First-principles data

Formula & Symmetry & Case & Theory & Remark & Conduction band minimum below the vacuum level [eV] & measured \\
\hline
beta-germanium(IV) nitride & P6_3/m & (0001)-oriented surface, t_film = 7.8 Å & LDA & - & 5.62 & - \\
wurtzite magnesium selenide & P6_3mc & (11-20)-oriented surface, t_film = 8.4 Å & LDA & - & 3.80 & - \\
Zn2Sn2GeO8 & C2/m & (100)-oriented surface, t_film = 5.2 Å & PBEsol & - & 4.91 & - \\
indium orthotantalate & - & (001)-oriented film, ca. 8 Å thick, outermost oxygen exchanged for tellurium & PBE & - & 4.53 & - \\
AgP2BiSe6 & R-3 & 2D sheet, N = 2 layers & LDA & - & 4.43 & - \\
InP & - & (110) film, about 12 Å thick, with As for the outermost P & PBE & - & 3.85 & - \\
Sn3S4Se2 & C2/m & 2D sheet, N = 2 layers & PBE+D3(BJ) & - & 5.21 & - \\
InGa2AlP4 & Cm & (010) surface, 7.8 Å film & HSE06@PBE & - & 3.50 & - \\
beta-InSe & P63/mmc & sheet, 3 layers & r2SCAN+D3(BJ)-ATM+SOC & - & 4.49 & InSe (layered, R3m): electron affinity = 4.45 eV (few layers) \\
rock salt rubidium bromide & Fm-3m & (110)-oriented surface, t_film = 7.3 Å & PBEsol & - & 1.73 & - \\
PtPdSe4 & P2_1/c & (001)-oriented surface, t_film = 8.9 Å & PBE & - & 4.44 & - \\
Ga2AlNP2 & - & (010) film, about 7 Å thick (on the ordered crystal's own axes), with Sb for the outermost P & SCAN & - & 3.62 & - \\
rock salt tin(II) selenide & - & (001)-oriented surface, t_film = 9.0 Å & PBE & - & 3.85 & SnSe (orthorhombic (GeS-type, Pnma)): electron affinity = 4.03 eV ((100) face, photoemission plus optical absorption) \\
WMoSe3Te & - & sheet & HSE06 & doubtful & 3.92 & - \\
β-Y2Si2O7 & C2/m & (110) surface, 16.3 Å film & HSE06@PBE & - & 1.75 & - \\
boron nitride & P-6m2 & 2D sheet, N = 4 layers & LDA & doubtful & 1.99 & BN (cubic, F-43m): electron affinity = -0.3 eV \\
LiCl & P63mc & (10-10) surface, 3.4 Å film & PBE+D3(BJ) & - & 1.75 & - \\
α-quartz silicon dioxide & P3_221 & (0001)-oriented surface, t_film = 5.5 Å & PBE+D4 & - & 4.59 & SiO2 (phase not stated): electron affinity = 0.9 eV \\
Bi3SbTe6 & Cm & 2D sheet, 1-layer & r2SCAN+D3(BJ)-ATM & - & 4.17 & - \\
ordered In0.5Ga0.5Sb & P3m1 & (11-20)-oriented surface, t_film = 8.9 Å & PBEsol & - & 3.88 & - \\
NaBiS2 & R-3m & (11-20) surface, 12.2 Å film & r2SCAN & - & 2.94 & - \\
Pt4S4TeSe3 & - & sheet & optB88-vdW & doubtful & 5.19 & - \\
InGaAl2P4 & Cm & (010) surface, 9.8 Å film & PBE & - & 4.46 & - \\
cubic zinc telluride & - & (110)-oriented surface, t_film = 12.9 Å & PBE & - & 3.37 & ZnTe (cubic, F-43m): electron affinity = 3.53 eV (298 K) \\